Simulation summary

| compound | symmetry | case | functional | remark | result | experiment |
|---|---|---|---|---|---|---|
| Hf2Ti2CN3 | Pmm2 | - | DFT-PBEsol | - | mean density of states in a window of roughly ±0.2 eV centred on E_F 0.356 states/eV per atom; Voigt–Reuss–Hill shear modulus 184.5 GPa; polycrystalline Young's modulus (Hill) 452.0 GPa; ν (Hill average) 0.225; speed of sound (longitudinal, polycrystalline) 7.242 km/s; transverse elastic wave velocity in the polycrystal 4.314 km/s | - |
| MgCd3S3Se | P3m1 | - | optB88-vdW | - | frequency of the lowest Γ-point optical mode (negative values denote imaginary frequencies) 35.03 cm⁻¹ | - |
| BiSI | No. 156 | - | RS-DDH+SOC | - | theoretical minimum direct band gap 1.569 eV | BiSI (Pnma): smallest direct gap = 1.63 eV (room-temperature photoluminescence peak) |
| HfNbCN | I41md | - | DFT-PBEsol | - | mean density of states in a window of roughly ±0.2 eV centred on E_F 0.302 states/eV per atom; Voigt–Reuss–Hill shear modulus 191.9 GPa; polycrystalline Young's modulus (Hill) 471.1 GPa; single-crystal elastic constant C11 664.8 GPa; single-crystal elastic constant C12 110.2 GPa; single-crystal elastic constant C13 112.4 GPa | - |
| copper zinc hafnium sulfide (Cu2ZnHfS4) | No. 121 | - | PET-MAD-S 1.6+D3(BJ) (machine-learned potential) | - | volume 19 Å^3/atom | - |
| LaGaTe2 | Pmc21 | - | PET-OMat-S (machine-learned potential) | - | E_f -1.1 eV/atom | - |
| Heusler FeCo2Sn | - | - | r2SCAN+rVV10 | - | volume 13 Å^3/atom | - |
| BaNiZnAl2 intermetallic | No. 107 | - | DFT-r2SCAN | - | E_f -0.2 eV/atom | - |
| Cd2Mg2SeTe3 | P3m1 | +4.5% shear strain between [1-100] and [11-20] | DFT (LDA) | - | strain energy 2.837 meV per atom; shear stress σ_s 0.614 GPa | - |
| SnGe3O8 | No. 10 | - | PET-MAD-S 1.6 (machine-learned potential) | - | isotropic average of the lattice thermal conductivity tensor at room temperature 27.14 W/(m·K); average lattice thermal conductivity of the isotopically pure crystal at room temperature 28.26 W/(m·K) | - |
| CsKWO2F4 | No. 8 | ε_biax = -1.5% in the (001) plane | DFT-r2SCAN | - | static relative permittivity 8 | - |
| hexagonal K3Bi | P63/mmc | - | DFT-PBEsol | without LO-TO splitting | highest Γ-point phonon frequency 124 cm⁻¹ | - |
| copper cobalt phosphide (CuCoP) | No. 216 | - | rev-vdW-DF2 | - | E_f -0.2 eV/atom | - |
| Ga2SbBi | No. 122 | - | DFT-PBEsol | - | frequency of the lowest Γ-point optical mode (negative values denote imaginary frequencies) 37.58 cm⁻¹ | - |
| In4NP2As | No. 156 | - | PET-MAD-S 1.6 (machine-learned potential) | - | volume 24 Å^3/atom | - |
| lithium zinc scandium selenide (LiZn2ScSe4) | No. 121 | - | DFT-HSE06 | - | E_f -1.2 eV/atom | - |
| Ga4SnSb2Se | No. 121 | - | DFT-r2SCAN | - | E_f -0.2 eV/atom | - |
| Si2GeC | P-4m2 | - | GFN1-xTB (tight binding) | - | volume 16 Å^3/atom | - |
| bismuth oxide (BiO2) | No. 15 | ε = -2.4% along [100], all other strain components zero | DD-RSH-CAM | - | theoretical minimum direct band gap 3.048 eV | unstrained BiO2 (C2/c): band gap = 2.0 eV (powder) |
| ZnSiO3 | No. 167 | - | MACE-MPA-0 (machine-learned potential) | without LO-TO splitting | highest Γ-point phonon frequency 989 cm⁻¹ | - |
| Sn2CdS2Se | P3m1 | - | DFT-r2SCAN | doubtful: the gap is so narrow that the bands may be inverted | hole effective mass (harmonic mean over directions) 0.302 m_e | - |
| cesium mercury titanium sulfide (Cs2Hg3Ti2S8) | No. 2 | - | DFT-PBEsol | - | frequency of the lowest Γ-point optical mode (negative values denote imaginary frequencies) 23.87 cm⁻¹; average high-frequency dielectric constant 5.911; isotropically averaged refractive index n(λ → ∞) 2.431 | - |
| Pt3Pd3Ag3InGa2 | No. 35 | - | DFT-HSE06 | - | E_f -0.5 eV/atom | - |
| yttrium germanide (YGe3) | No. 63 | +2% [010] uniaxial strain | DFT-r2SCAN | without LO-TO splitting | highest Γ-point phonon frequency 246 cm⁻¹ | - |